Simulation summary

Task: estimate the PBE result for trigonal palladium ditelluride (#164).
Answer: volume per atom 25.3 Å³ per atom
Experimentally, it has a volume of 23.90 Å³/atom (113 K, diffraction).

Task: estimate the PET-OMAD-S+D3(BJ) (machine-learned potential) result for orthorhombic AlB₇N₈ (#38).
Answer: volume per atom 9.5 Å³ per atom

Task: estimate the PBE+D3 result for NaCl-type lutetium(III) nitride.
Answer: volume per atom 13.2 Å³ per atom
In the lab, it shows a volume of 13.53 Å³/atom (diffraction).

Task: estimate the rigid-ion Morse (force field) result for perovskite gadolinium scandium oxide (under uniaxial strain of +3% in the [100] direction).
Answer: volume per atom 12.9 Å³ per atom
Experiment gives unstrained GdScO3 (Pnma) a volume of 12.47 Å³/atom (diffraction).